First-principles data

Calculations on ReS3Se3V2 (Cm) with rVV10 yield an average volume per atom of 19 Å3/atom.
Calculations on C20H14S2 (P21/c) (pressurized to 3 GPa) with HSE06+D3 yield a calculated band gap Eg of 1.5 eV.
Calculations on CdPb6Se8Sn (P2/m) with BEEF-vdW yield an E_form of -0.6 eV per atom.
With r2SCAN+rVV10, we obtain for La4PbAsTe2 (P2/m) an E_form of -1.6 eV per atom.
With r2SCAN, we obtain for O6RaSeV (P312) (pressurized to 6 GPa) an average volume per atom of 14 Å3/atom.
Calculations on CdPbSe3Sn2Te (Pmmm) with r2SCAN (remark: doubtful) yield a DOS near EF (about ±0.4 eV) of 0.113 states/eV per atom.
Calculations on Hf2NbSn (Cmcm) with r2SCAN yield an incompressibility of 133 GPa.
Calculations on wurtzite-stannite CZGeS (Pmn21) with CAM-B3LYP yield a calculated minimum direct energy gap of 4.739 eV. In experiments on it, the smallest direct gap is 2.38 eV (300 K, electrolyte electroreflectance).
With PET-OMat-S (machine-learned potential), we obtain for Ge2La2Te7 (C2/m) (remark: without LO-TO splitting) a highest-frequency Γ mode without LO–TO splitting of 195 cm-1.
With PET-OMat-S (machine-learned potential), we obtain for BCNi2 (Cc) an average volume per atom of 8 Å3/atom.
Calculations on CMn2Sb (P63/mmc) with r2SCAN yield a second-order elastic constant C13 of 58.57 GPa, a second-order elastic constant C33 of 135.9 GPa, a second-order elastic constant C44 of 9.30 GPa, a max. atomic spin moment ms of 2.668 Bohr magnetons and a Poisson's ratio (Hill) of 0.385.
Calculations on Al4MnPd2 (R-3m) with LDA (remark: doubtful: it includes the strain energy of another functional's geometry) yield an E_form of -0.6 eV per atom.
Calculations on Fe2NiRu6Sc3 (R-3m) with PET-OMat-S (machine-learned potential) yield a second-order elastic constant C44 of 39.03 GPa, a Poisson's ratio (Hill) of 0.390, a longitudinal sound velocity vl (polycrystalline) of 5.307 km/s, a polycrystalline transverse sound velocity of 2.257 km/s and an elastic Debye temperature θD of 304.6 K.
With BEEF-vdW, we obtain for Ag2NiSn (P4/nmm) a lowest optical phonon frequency at Γ (imaginary shown as negative) of 67.76 cm-1.
Calculations on Ag2CoLa4 (C2/m) (pressurized to 8 GPa) with PBEsol yield a lattice parameter a of 11.06 angstrom, a b-axis lattice constant of 4.920 angstrom, a c lattice constant of 6.216 angstrom, a theoretical density of 8.773 g/cm³, a mean nearest-neighbor separation of 2.628 angstrom and a smallest first-neighbour distance of cobalt of 2.521 angstrom.
Calculations on CoFeNiPd (P2/m) ((001) in-plane biaxial strain of +1%, no out-of-plane cell relaxation) with AM05 yield a net magnetic moment μ of 1.4 μB/atom. When unstrained Fe0.25Co0.25Ni0.25Pd0.25 (alloy, Fm-3m) is measured, the saturation moment per atom is 1.458 μB (50 K, isothermal magnetization curve).
With SevenNet-0 (machine-learned potential), we obtain for BaZrSn2O7 (C2) a lowest optical phonon frequency at Γ (imaginary shown as negative) of 36.94 cm-1.
Calculations on In6Se5 (C2/m) with PET-MAD-S 1.6 (machine-learned potential) yield a lowest optical phonon frequency at Γ (imaginary shown as negative) of -56.32 cm-1.
With PBEsol, we obtain for Bi2MgSn (Pmmn) a DOS near EF (about ±0.2 eV) of 0.393 states/eV per atom.
With HSE06, we obtain for Ir5Ru4 (I4/mmm) a calculated band gap Eg of 0.0 eV.
With HSE06, we obtain for Cu2BiScSe4 (Fmm2) an average volume per atom of 26 Å3/atom.
Calculations on CrCsO8S2 (P-3) with PBEsol+U yield an average volume per atom of 14 Å3/atom.
With r2SCAN0, we obtain for C22H18B2 (P21/c) (pressurized to 4 GPa) a calculated band gap Eg of 3.3 eV.
Calculations on AlO4VZn (Imma) (magnetic ordering: ferromagnetic) with PBEsol yield a net magnetic moment μ of 0.3 μB/atom.
With PBEsol, we obtain for Al3Sc5 (P4/mmm) an average volume per atom of 20 Å3/atom.
Calculations on CdNRhSr2 (P4/mmm) (+1% uniaxial strain parallel to [001]) with HSE06 yield a DOS near EF (about ±0.2 eV) of 0.258 states/eV per atom.
Calculations on SnZrSe3Te (Pm) with r2SCAN+rVV10 yield a mean distance between the tin site and the 6 closest atoms of 2.781 angstrom.
Calculations on MgMn2NbO6 (P1) with CHGNet 0.3.0 (machine-learned potential) yield a lowest optical phonon frequency at Γ (imaginary shown as negative) of 118.2 cm-1.
With PET-OMAD-S+D3(BJ) (machine-learned potential), we obtain for C4H6Se2 (Fdd2) an average volume per atom of 12 Å3/atom.
Calculations on Be2HgTe3 (Imm2) with r2SCAN yield a lowest optical phonon frequency at Γ (imaginary shown as negative) of 38.68 cm-1.
Calculations on V2TiZr2N5 (R3m) (-0.75% uniaxial strain along [0001]) with PET-OMat-S (machine-learned potential) yield an average volume per atom of 10 Å3/atom.
Calculations on CsCl-type AlIr (+1% uniaxial strain parallel to [110]) with r2SCAN yield an average volume per atom of 13 Å3/atom.